When InN (F-43m) is measured, the highest zone-centre phonon is 457 cm⁻¹ (film, Raman scattering). We ran GGA-PBEsol on wurtzite InN (+3.6% shear strain between [0001] and [1-100]) (remark: without LO-TO splitting) and found that its maximum zone-center phonon frequency (no LO-TO splitting) is 560 1/cm.